Task: estimate the DFT-PBEsol result for wurtzite MgTe (No. 186).
Answer: cell volume per atom 33.4 Å³ per atom
Measurements on it find a volume of 33.00 Å³/atom (diffraction).